Formula & Symmetry & System & Method & Remark & Result & measured \\
\hline
Pt2AuAg & P2/m & - & DFT-LDA & doubtful & mean Fermi velocity 6.453 10⁵ m/s & - \\
MgCdW2O8 & P2 & +1.2% uniaxial strain along [001] & r²SCAN & - & lattice constant a 4.839 Å; lattice constant b 5.786 Å; lattice constant c 5.092 Å; density 7.367 g/cm³; mean distance to the nearest neighbour 1.899 Å; shortest distance from Mg to its first shell of neighbours 2.108 Å & - \\
AuCuSn2 & P-3m1 & - & WC & - & calculated band gap 0.00 eV & - \\
BaCaSn2O6 & P4/mmm & -1.6% biaxial strain in the (001) plane & MACE-MPA-0 (machine-learned potential) & - & volume 13.7 Å³/atom & - \\
La2TiFeO6 & R-3 & -1% biaxial strain in the (0001) plane & GGA-PBE & - & density of states within about 0.2 eV of the Fermi level 0.334 states/eV per atom; spin polarisation near the Fermi level -100 %; largest spin moment on one atom 3.373 μB & - \\
GeSb2Se2Te2 & - & 2D slab & rVV10 & - & lattice constant a 4.176 Å; mean distance to the nearest neighbour 2.908 Å; height between the outermost atoms 11.02 Å; shortest distance from Se to its first shell of neighbours 2.702 Å; longest distance from Se to its first shell of neighbours 2.863 Å & - \\
Zn2Cd2Se3Te & P3m1 & - & SevenNet-0 (machine-learned potential) & - & bulk modulus 45 GPa & - \\
Pb2HfTiO6 & R3m & +1.5% biaxial strain in the (11-20) plane & GGA-PBEsol & - & hole mass (harmonic mean over directions) 0.617 m_e; energy relative to the unstrained cell 3.885 meV/atom; mean in-plane stress, positive in tension 3.308 GPa & - \\
Co2GeSi & P21 & +1.5% uniaxial strain along [100] & r²SCAN & - & energy relative to the unstrained cell 1.876 meV/atom; uniaxial stress, positive in tension 3.517 GPa & - \\
fcc Pt & - & - & GGA-PBE & - & elastic constant C44 62.22 GPa & C44 76.5 GPa (single crystal, 300 K) \\
Ti12Cd2TlSn & P-6m2 & - & MACE-MPA-0 (machine-learned potential) & without LO-TO splitting & highest zone-center phonon 191 cm-1 & - \\
delta-TiH2 & Fm-3m & - & rev-vdW-DF2 & - & volume 7.1 Å³/atom & volume 7.42 Å³/atom (diffraction) \\
Ge9Si5 & R3m & +0.8% biaxial strain in the (0001) plane & GGA-PBEsol & - & energy relative to the unstrained cell 1.579 meV/atom; mean in-plane stress, positive in tension 1.481 GPa & - \\
Pb5SSeTe3 & I4mm & -0.8% uniaxial strain along [001] & HSE & - & calculated smallest direct gap 0.876 eV & - \\
HfZr4O10 & I4/m & -1.5% biaxial strain in the (001) plane & GGA-PBEsol & - & lattice constant a 7.877 Å; lattice constant c 5.089 Å; density 7.399 g/cm³; mean distance to the nearest neighbour 2.166 Å; shortest distance from O to its first shell of neighbours 2.161 Å; longest distance from O to its first shell of neighbours 2.179 Å & - \\
In4GaAs2Sb3 & R3m & - & DFT-LDA & - & formation energy -0.13 eV/atom & - \\
In4TeSeS2 & P3m1 & - & GW (G0W0@PBE) & - & calculated smallest direct gap 0.807 eV & - \\
AuInSn & Cm & +3% biaxial strain in the (001) plane & MACE-MPA-0 (machine-learned potential) & - & energy relative to the unstrained cell 9.849 meV/atom; mean in-plane stress, positive in tension 1.951 GPa & - \\
Ti3PtSi4 & Pm & +1.6% biaxial strain in the (001) plane, other dimensions held & GGA-PBEsol & doubtful & energy relative to the unstrained cell 7.420 meV/atom & - \\
HfTe2 & P-3m1 & - & rSCAN & - & density of states within about 0.2 eV of the Fermi level 0.231 states/eV per atom; mean Fermi velocity 4.852 10⁵ m/s & - \\
MgGeO3 ilmenite & - & +1.5% uniaxial strain along [11-20] & r²SCAN & doubtful & hole mass (harmonic mean over directions) 1.971 m_e & - \\
GeSiC2 & P-6m2 & P-6m2 order with 0% unlike pairs & rev-vdW-DF2 & - & volume 15.0 Å³/atom & - \\
Nb7Co6 & R-3m & -1% biaxial strain in the (0001) plane & GGA-PBEsol & - & volume 13.7 Å³/atom & - \\
rock-salt ZnO & Fm-3m & +1% biaxial strain in the (001) plane, other dimensions held & GGA-PBE & - & energy relative to the unstrained cell 2.300 meV/atom; mean in-plane stress, positive in tension 3.537 GPa & - \\
MgZnSnSe4 & Ama2 & - & PET-OMAD-S+D3(BJ) (machine-learned potential) & - & transverse speed of sound in a polycrystal 1.898 km/s; elastic Debye temperature 215.7 K & - \\
SnSiGe2 & R3m & -0.8% uniaxial strain along [0001] & PET-MAD-S 1.6 (machine-learned potential) & - & energy relative to the unstrained cell 0.559 meV/atom; uniaxial stress, positive in tension -0.872 GPa & - \\
WTaN2 & P-3m1 & - & GGA-PBE & - & formation energy -0.56 eV/atom & - \\
Cs2AgTiF6 & Fm-3m & - & r2SCAN+rVV10 & doubtful: the average over energy may be far from the value at the Fermi level itself, and can even change the other way & density of states within about 0.2 eV of the Fermi level 0.768 states/eV per atom & - \\
SmMn4Co8 & I4/mmm & - & GGA-PBE & - & formation energy 0.03 eV/atom & - \\
Pb5Zr3Hf2O15 & R3m & on the lattice of Pb5Zr3Ti2O15 & GGA-PBE & - & calculated smallest direct gap 2.989 eV & - \\
TiBiAl2O6 & P4/mmm & - & DFT-LDA & without LO-TO splitting & highest zone-center phonon 956 cm-1 & - \\
Si7C3 & Imm2 & - & GGA-PBEsol & - & volume 14.2 Å³/atom & - \\